Ba3GaAs3 (Pnma): theory against experiment

Volume
- calculated, HSEsol: 31.84 Å³/atom
- calculated, r2SCAN+rVV10: 32.41 Å³/atom
- expt.: 32.41 Å³/atom (200 K, diffraction)